## As3 Os1 Pt3 Sb3 Te2 (P21, no. 4)
r2SCAN+rVV10 results
energy above competing phases: 53 meV/atom
cohesive energy: 4.51 eV/atom

## TaAgAl (P4/nmm)
r²SCAN results
density: 10.42 g/cm³
energy above competing phases: 69 meV/atom
cohesive energy: 4.96 eV/atom
states at Fermi level: 0.36 per eV per atom

## Cu2 Nb3 Pb2 (I4/mmm, no. 139)
r²SCAN results
energy of formation: 0.1 eV/atom

## Hf2 Sb1 (P4/nmm, no. 129), point defect V_Hf^{0}, Hf-rich growth conditions
GGA-PBEsol results
defect formation energy: 1.0 eV

## P4 Sc3 Zr1 (Pm-3m, no. 221)
r²SCAN results
volume: 19 Å³/atom

## NdBi15SbOSe10 (Pm)
r2SCAN+rVV10 results
density: 8.12 g/cm³
energy above competing phases: 92 meV/atom
states at Fermi level: 0.20 per eV per atom

## TaOI3 (P63/mcm)
r2SCAN+rVV10 results
volume: 37 Å³/atom

## Ba2 Cs2 Nb2 O10 Ti1 (Cmce, no. 64)
r²SCAN results
volume: 17 Å³/atom

## Al2 La1 Zn3 (Cmmm, no. 65)
r²SCAN results
density: 5.80 g/cm³
energy above competing phases: 65 meV/atom
cohesive energy: 2.96 eV/atom
states at Fermi level: 0.38 per eV per atom

## Ti2RuIr2Ge2 (R3m)
r²SCAN results
density: 11.22 g/cm³
energy above competing phases: -63 meV/atom
cohesive energy: 6.21 eV/atom

## calcium ferrite-type MgAl2O4
r²SCAN results
computed band gap: 6.2 eV

## Ag1 O3 Ta1 (R-3, no. 148)
r²SCAN results
volume: 14 Å³/atom
experiment: Ag1 O3 Ta1 (R3c): volume 12.10 Å³/atom (diffraction)